Formula  Space group  Theory  Volume [Å³/atom]  experimental value
BiOCl  Pnma, No. 62  r2SCAN+rVV10  19  BiOCl (P4/nmm): volume = 18.49 Å³/atom (293 K, diffraction)
FeSe2  Pa-3  r2SCAN meta-GGA  16  FeSe2 (Pnnm): volume = 16.61 Å³/atom (diffraction)
Sr3HgTa2O9  P-3m1  r2SCAN meta-GGA  14  -
Zr2NH2  P-3m1, No. 164  r2SCAN meta-GGA  10  -
antiperovskite Mg3AsN  -  r2SCAN meta-GGA  15  -
MgPd2Al2  P-3m1, No. 164  r2SCAN meta-GGA  17  -
PrAg2In  Fm-3m  r2SCAN meta-GGA  23  volume = 22.13 Å³/atom (diffraction)
Li2AgSb  F-43m  HSE06 hybrid DFT  18  volume = 17.83 Å³/atom (diffraction)
NaBaGe3Te  Cmcm, No. 63  r2SCAN+rVV10  29  -
NiP2  Pnma  r2SCAN meta-GGA  15  NiP2 (C2/c): volume = 14.59 Å³/atom (diffraction)
TaNCl  R-3m, No. 166  r2SCAN+rVV10  16  -
KVMoO6  Cm, No. 8  r2SCAN meta-GGA  15  -
LiNbO3-type ZnGeO3  R3c  r2SCAN meta-GGA  9  -
CsTl7  R-3m, No. 166  r2SCAN meta-GGA  35  -
CrSnSe2  Cmcm  r2SCAN+rVV10  25  -
YSeS  P21/c, No. 14  r2SCAN+rVV10  21  -
Li2NiN  P-3m1, No. 164  r2SCAN meta-GGA  11  -
RuSi2  Cmce, No. 64  r2SCAN meta-GGA  14  -
HgTaS2  P-6m2, No. 187  r2SCAN meta-GGA  22  -
RhTe  P63/mmc, No. 194  r2SCAN meta-GGA  20  volume = 19.51 Å³/atom (diffraction)
Ti2Ta2CuGe  F222, No. 22  r2SCAN meta-GGA  16  -
CsKP3  Fmmm, No. 69  DFT (PBE)  33  -
CuHg  Pm-3m, No. 221  r2SCAN meta-GGA  16  -
Ca2MgPd2  Immm  r2SCAN meta-GGA  23  -
PrAgSn  P63mc, No. 186  r2SCAN meta-GGA  26  -
Ho2CBi  P63/mmc, No. 194  r2SCAN meta-GGA  22  -
Rb2InSbO3  R3m, No. 160  HSE06 hybrid DFT  24  -
Li2ZnGeS4  Pmn21, No. 31  r2SCAN meta-GGA  20  Li2ZnGeS4 (Pc): volume = 19.84 Å³/atom (296 K, diffraction)
NaScCu2P2  P-3m1, No. 164  r2SCAN meta-GGA  17  -
KLiAs2  C2221  r2SCAN+rVV10  26  -
KAuBr2  I4/mcm, No. 140  r2SCAN+rVV10  31  -
CoSb3  Im-3  r2SCAN meta-GGA  23  volume = 23.05 Å³/atom (diffraction)